Calculated properties

formula  space group  system  functional  remark  result  experiment
Ca5Cl2Br8  P4/n  -  DFT-PBEsol  -  isotropic shear modulus μ (Hill approximation) 16.42 GPa; aggregate Young's modulus Y (VRH) 42.29 GPa; elastic constant C$_{11}$ 63.34 GPa; elastic constant C$_{12}$ 24.80 GPa; elastic constant C$_{13}$ 18.86 GPa  -
Hg4 S1 Se1 Te2  Cm, #8  -  PET-MAD-S 1.6 (machine-learned potential)  -  isotropic shear modulus μ (Hill approximation) 12.25 GPa; aggregate Young's modulus Y (VRH) 33.53 GPa; Poisson's ratio (Hill) 0.369; speed of sound (longitudinal, polycrystalline) 2.771 km/s; transverse sound velocity v$_t$ of the polycrystalline aggregate 1.264 km/s; θ$_D$ from elastic constants 134.1 K  -
O3 V1 Zn1  Cmcm, #63  -  MACE-MPA-0 (machine-learned potential)  -  isotropic shear modulus μ (Hill approximation) 24.15 GPa; aggregate Young's modulus Y (VRH) 67.44 GPa; Poisson's ratio (Hill) 0.396; speed of sound (longitudinal, polycrystalline) 6.147 km/s; transverse sound velocity v$_t$ of the polycrystalline aggregate 2.550 km/s; θ$_D$ from elastic constants 350.7 K  -
ScVGa2  Pmmm  -  MACE-MPA-0 (machine-learned potential)  -  isotropic shear modulus μ (Hill approximation) 49.89 GPa; aggregate Young's modulus Y (VRH) 126.6 GPa; Poisson's ratio (Hill) 0.269; speed of sound (longitudinal, polycrystalline) 5.131 km/s; transverse sound velocity v$_t$ of the polycrystalline aggregate 2.884 km/s; θ$_D$ from elastic constants 376.9 K  -
HfSi5N8  I-4  -  GFN1-xTB (tight binding)  -  isotropic shear modulus μ (Hill approximation) 66.24 GPa; aggregate Young's modulus Y (VRH) 177.9 GPa; elastic constant C$_{11}$ 252.6 GPa; elastic constant C$_{12}$ 170.4 GPa; elastic constant C$_{13}$ 152.8 GPa  -
Al1 As1 B3 P3  P3m1, #156  -  GFN1-xTB (tight binding)  -  isotropic shear modulus μ (Hill approximation) 79.00 GPa; aggregate Young's modulus Y (VRH) 194.7 GPa; elastic constant C$_{11}$ 236.6 GPa; elastic constant C$_{12}$ 56.12 GPa; elastic constant C$_{13}$ 49.48 GPa; elastic constant C$_{33}$ 313.1 GPa  -
Cd1 F1 H3 Mg1  Amm2, #38  -  PET-MAD-S 1.6 (machine-learned potential)  doubtful: the cell is unstable against strain in DFT  isotropic shear modulus μ (Hill approximation) 18.12 GPa; aggregate Young's modulus Y (VRH) 48.97 GPa  -
Lu4Sb2O  I4/mmm  -  MACE-MPA-0 (machine-learned potential)  doubtful: it relaxed to a cell whose proportions differ from the given one's by over 8%  isotropic shear modulus μ (Hill approximation) 12.36 GPa; aggregate Young's modulus Y (VRH) 35.20 GPa; elastic constant C$_{11}$ 112.0 GPa; elastic constant C$_{12}$ 54.17 GPa; elastic constant C$_{13}$ 55.40 GPa; elastic constant C$_{33}$ 150.5 GPa  -
Ge2 Se1 Te1  P4/mmm, #123  pressure: 1.5 GPa  PET-OMat-S (machine-learned potential)  -  isotropic shear modulus μ (Hill approximation) 31.69 GPa; aggregate Young's modulus Y (VRH) 79.69 GPa; elastic constant C$_{11}$ 96.44 GPa; elastic constant C$_{12}$ 62.13 GPa; elastic constant C$_{13}$ 5.94 GPa; elastic constant C$_{33}$ 151.9 GPa  -
Hf1 N8 Ti7  P2/m, #10  -  PET-OMAD-S (machine-learned potential)  -  isotropic shear modulus μ (Hill approximation) 159.7 GPa; aggregate Young's modulus Y (VRH) 398.6 GPa  -
Hf2 Mo1 Si2 Ti1  P2$_1$/m, #11  -  MACE-MPA-0 (machine-learned potential)  -  isotropic shear modulus μ (Hill approximation) 87.39 GPa; aggregate Young's modulus Y (VRH) 225.2 GPa  -
Al6 Cu2 Ni1 Ru3  Cmmm, #65  -  PET-OMat-S (machine-learned potential)  -  isotropic shear modulus μ (Hill approximation) 91.13 GPa; aggregate Young's modulus Y (VRH) 229.4 GPa; Poisson's ratio (Hill) 0.259; speed of sound (longitudinal, polycrystalline) 6.416 km/s; transverse sound velocity v$_t$ of the polycrystalline aggregate 3.659 km/s; θ$_D$ from elastic constants 511.9 K  -
Ga2 In2 Se3 Te1  Cm, #8  -  PET-OMAD-S+D3(BJ) (machine-learned potential)  -  isotropic shear modulus μ (Hill approximation) 19.70 GPa; aggregate Young's modulus Y (VRH) 50.06 GPa  -
Si (elemental silicon)  Ia$\bar{3}$, #206  -  SCC-DFTB (tight binding)  -  isotropic shear modulus μ (Hill approximation) 59.27 GPa; aggregate Young's modulus Y (VRH) 148.6 GPa; relative energy vs. the C2/m polymorph 104.9 meV atom⁻¹; Poisson's ratio (Hill) 0.254; Vickers hardness (empirical model) 8.949 GPa; speed of sound (longitudinal, polycrystalline) 8.447 km/s  Si (Fd-3m): shear modulus = 66.7 GPa (298 K, Voigt-Reuss-Hill average), Young's modulus = 165 GPa, longitudinal speed of sound = 8.95 km/s (298 K, isotropic average from elastic moduli); Si (cubic, Fd-3m): Poisson's ratio = 0.28, Knoop hardness = 1150 kgf/mm², or 11.28 GPa (298 K)
Al1 As3 Bi1 In3  Amm2, #38  -  DFT-PBEsol  -  isotropic shear modulus μ (Hill approximation) 21.30 GPa; aggregate Young's modulus Y (VRH) 56.09 GPa; Poisson's ratio (Hill) 0.317; speed of sound (longitudinal, polycrystalline) 3.710 km/s; transverse sound velocity v$_t$ of the polycrystalline aggregate 1.922 km/s; θ$_D$ from elastic constants 208.5 K  -
Hf1 N1 Si1 V1  R3m, #160  -  PET-MAD-S 1.6 (machine-learned potential)  -  isotropic shear modulus μ (Hill approximation) 80.83 GPa; aggregate Young's modulus Y (VRH) 209.6 GPa; elastic constant C$_{11}$ 240.9 GPa; elastic constant C$_{12}$ 97.72 GPa; elastic constant C$_{13}$ 143.2 GPa; elastic constant C$_{33}$ 338.9 GPa  -
Cd1 Hg1 Se1 Te1  P3m1, #156  -  SevenNet-0 (machine-learned potential)  -  isotropic shear modulus μ (Hill approximation) 8.25 GPa; aggregate Young's modulus Y (VRH) 23.03 GPa; elastic constant C$_{11}$ 47.07 GPa; elastic constant C$_{12}$ 33.50 GPa; elastic constant C$_{13}$ 29.10 GPa; elastic constant C$_{33}$ 55.13 GPa  -
As3 Ga1 In4 Sb2  Cm, #8  -  PET-OMAD-S+D3(BJ) (machine-learned potential)  -  isotropic shear modulus μ (Hill approximation) 23.52 GPa; aggregate Young's modulus Y (VRH) 61.65 GPa  -
Ni6 Pt1 Ru1  Pmm2, #25  -  PET-OMat-S (machine-learned potential)  -  isotropic shear modulus μ (Hill approximation) 75.71 GPa; aggregate Young's modulus Y (VRH) 201.5 GPa  -
rutile hafnium(IV) oxide  -  -  SevenNet-l3i5+D3(BJ) (machine-learned potential)  -  isotropic shear modulus μ (Hill approximation) 96.68 GPa; aggregate Young's modulus Y (VRH) 253.2 GPa; relative energy vs. the Pca21 polymorph 20.76 meV atom⁻¹; Poisson's ratio (Hill) 0.309  HfO2 (P21/c): shear modulus = 109.2 GPa (powder, sonic resonance at room temperature); HfO2 (monoclinic, P21/c): Young's modulus = 240 GPa (298 K); HfO2 (phase not stated): Poisson's ratio = 0.2
Ba4 Cd1 Mg1 Sn2  R$\bar{3}$m, #166  -  SevenNet-0 (machine-learned potential)  -  isotropic shear modulus μ (Hill approximation) 6.83 GPa; aggregate Young's modulus Y (VRH) 18.42 GPa; elastic constant C$_{11}$ 32.71 GPa; elastic constant C$_{12}$ 15.55 GPa; elastic constant C$_{13}$ 12.19 GPa; elastic constant C$_{33}$ 36.90 GPa  -
Cr2 Fe2 Ti1 Zr1  Amm2, #38  -  PET-OMat-S (machine-learned potential)  -  isotropic shear modulus μ (Hill approximation) 55.24 GPa; aggregate Young's modulus Y (VRH) 147.1 GPa  -
ZrNiSn (zirconium nickel stannide)  F$\bar{4}$3m, #216  in the ZrPtSn lattice  DFT-PBE  -  isotropic shear modulus μ (Hill approximation) 48.50 GPa; aggregate Young's modulus Y (VRH) 116.4 GPa; elastic constant C$_{11}$ 136.8 GPa; elastic constant C$_{12}$ 28.61 GPa; elastic constant C$_{44}$ 45.08 GPa  unstrained ZrNiSn (half-Heusler, F-43m): shear modulus = 85 GPa (isotropic polycrystal, printed as c44, RUS), Young's modulus = 214 GPa (polycrystal, PECS sintered, RUS)
Co1 Mo1 Si1  F$\bar{4}$3m, #216  -  PET-OMat-S (machine-learned potential)  -  isotropic shear modulus μ (Hill approximation) 66.33 GPa; aggregate Young's modulus Y (VRH) 176.9 GPa; elastic constant C$_{11}$ 268.4 GPa; elastic constant C$_{12}$ 130.9 GPa; elastic constant C$_{44}$ 64.76 GPa; Poisson's ratio (Hill) 0.333  -